Computed values

## Sr$_{2}$CeO$_{4}$ (No. 55)
r2SCAN+U results
density: 5.51 g/cm³
formation energy with respect to competing phases: -36 meV/atom

## antiperovskite Sr$_{3}$SbN (No. 221)
AFQMC on the volume (against r2SCAN) results
ΔV/V (AFQMC − DFT): -0.9 %

## SrCa2Sb2 (P-3m1)
r2SCAN+rVV10, without spin-orbit coupling, at 300 K results
electron DOS mass: 1.48 m₀
hole density-of-states effective mass: 0.94 m₀

## FeNiSi (210) surface (No. 62)
r²SCAN results
surface energy: 1.90 J m⁻²

## PbSb2O6-type CaSb$_{2}$O$_{6}$ (10$\bar{1}$1) surface
r²SCAN results
surface energy: 1.06 J m⁻²

## La3MnFeS7 (P63)
HSE results
calculated electronic band gap: 2.32 eV

## Fe$_{2}$Co (110) surface (No. 139)
r²SCAN results
surface energy: 2.69 J m⁻²

## Na$_{6}$TeO$_{6}$ (No. 14)
derived from diffusion Monte Carlo on cohesion (with LDA's fixed nodes) and from the RPA on formation and cohesion (on r2SCAN's orbitals) results
RPA underbinding in the cohesive energy: 0.06 eV per atom

## Ba$_{2}$O(SO$_{4}$) (No. 12)
diffusion Monte Carlo on cohesion (with LDA's fixed nodes, against r2SCAN) results
DMC correction to the cohesive energy: -0.13 eV per atom

## La$_{2}$RuN$_{3}$ (No. 71)
r²SCAN results
maximum magnetic moment on an individual atom: 0.99 Bohr magnetons
J$_{s}$: 0.00 T
magnitude of the spin polarisation P at the Fermi energy: 0.00 %
energy of the lowest non-ferromagnetic order relative to the ferromagnetic state: -85 meV per magnetic atom

## K$_{6}$SrBr$_{8}$ (No. 225)
r²SCAN results
shear modulus: 7 GPa
modulus of elasticity in tension: 19 GPa

## Sn5Se6 (C2/m)
r2SCAN+rVV10 results
shear modulus: 22 GPa
modulus of elasticity in tension: 56 GPa

## Rb$_{3}$Au$_{7}$ (No. 65), NSP calculation
r²SCAN results
mean atomic volume: 27.5 Å^3/atom
observed: Rb3Au7 (Cmmm): volume = 26.86 Å³/atom (diffraction)

## Ba$_{2}$Nb$_{2}$TeO$_{10}$ (No. 61)
G₀W₀@r2SCAN (with r2SCAN's spin-orbit coupling added) results
calculated min. direct gap (G0W0, incl. SOC): 5.62 eV
calculated ΔE$_{g}$ (direct minus fundamental, SOC-corrected G0W0): 0.02 eV

## Y2PtSn (P4/mmm)
r2SCAN+rVV10 results
ΔE$_{f}$: -1.01 eV per atom

## IrIn2 (Fm-3m), (331) surface
r²SCAN results
WF: 4.32 eV

## Fe$_{5}$CoAl$_{6}$ (No. 10)
r2SCAN+DMFT at 600 K with a fixed double counting results
relative DMFT spectral weight of the magnetic ions at the poorer gap edge (taken as 0 for no gap or a gap set by a wide band): 0.00 %

## Ba$_{4}$Nd$_{2}$Cu$_{6}$O$_{13}$ (No. 69)
r²SCAN results
remark: 4f moments left out
maximum magnetic moment on an individual atom: 0.50 Bohr magnetons
J$_{s}$: 0.00 T
energy of the lowest non-ferromagnetic order relative to the ferromagnetic state: -65 meV per magnetic atom

## Ca$_{2}$ScNbO$_{6}$ (No. 14)
HSE results
calculated electronic band gap: 4.91 eV

## TaFe (No. 166)
r2SCAN with spin-orbit coupling in second variation results
μ$_{orb}$ of the most magnetic atom (r2SCAN): 0.035 Bohr magnetons

## ThFeSi$_{3}$ (No. 107)
r²SCAN results
B$_{0}$: 135 GPa

## LiBaH3 (Pm-3m)
r²SCAN results
total magnetic moment per atom: 0.00 μB per atom

## BaThSb$_{2}$ (No. 141)
r²SCAN results
density: 6.76 g/cm³
formation energy with respect to competing phases: 84 meV/atom
cohesive energy (E$_{coh}$): 4.47 eV per atom

## B1 CdSe
r²SCAN results
mean atomic volume: 23.0 Å^3/atom
observed: CdSe (P63mc): volume = 28.05 Å³/atom (diffraction)